At the r2SCAN+rVV10 level, CaAg₆Ge₂ (space group P4/mmm) shows a K0 of 88 GPa.
According to r2SCAN+rVV10, GeSb₄Se₇ (space group P-3m1) has a K0 of 38 GPa.
At the DFT-r2SCAN level, PrMgSn (space group I4/mmm) shows a K0 of 56 GPa.
At the r2SCAN+rVV10 level, Sc6Ni16Ge7 (space group Fm-3m) shows a K0 of 167 GPa.
According to DFT-r2SCAN, YIn(PO₄)₂ (space group I-4m2) has a K0 of 152 GPa.
According to DFT-r2SCAN, LiCa₄B₃N₆ (space group Im-3m) has a K0 of 92 GPa.
At the DFT-r2SCAN level, CeAuIn (space group P-62m) shows a K0 of 78 GPa.
At the DFT-r2SCAN level, Mn₆Sn₂CN (space group P4/mmm) shows a K0 of 99 GPa.
At the DFT-r2SCAN level, β-Ti₃Au shows a K0 of 145 GPa.
At the r2SCAN+rVV10 level, C15 TaBe₂ shows a K0 of 176 GPa.
At the r2SCAN+U level, potassium chromite (space group R-3m) shows a K0 of 129 GPa.
At the DFT-r2SCAN level, antiperovskite Ca₃BiN shows a K0 of 59 GPa.
According to r2SCAN+rVV10, AgAl₅Te₈ (space group P-42m) has a K0 of 35 GPa.
According to DFT-r2SCAN, Tb₆As₅ (space group C2/m) has a K0 of 71 GPa.
According to DFT-r2SCAN, MgTi₂N₃ (space group Immm) has a K0 of 250 GPa.
At the DFT-r2SCAN level, cadmium diarsenide (space group I4₁22) shows a K0 of 44 GPa.
According to DFT-r2SCAN, CdAsP (space group Pna2₁) has a K0 of 56 GPa.
At the r2SCAN+rVV10 level, AgMg₂GaTe₄ (space group Pmn2₁) shows a K0 of 43 GPa.
At the r2SCAN+rVV10 level, Ta₃O₂ (space group Aem2) shows a K0 of 210 GPa.
At the DFT-PBEsol level, DyLu₂Co₉ (space group R-3m) shows a K0 of 161 GPa.
At the DFT-r2SCAN level, MgZrRh (space group P4/nmm) shows a K0 of 91 GPa.
At the DFT-r2SCAN level, Mg₂ZnBN₃ (space group P6₃/mmc) shows a K0 of 119 GPa.
According to DFT-r2SCAN, CsCl-type nickel monosilicide has a K0 of 201 GPa. Experiment gives NiSi (Pnma) a bulk modulus of 165 GPa (powder, 300 K, synchrotron X-ray diffraction in a diamond anvil cell).
According to DFT-r2SCAN, LiInGeO4 (space group Pnma) has a K0 of 104 GPa.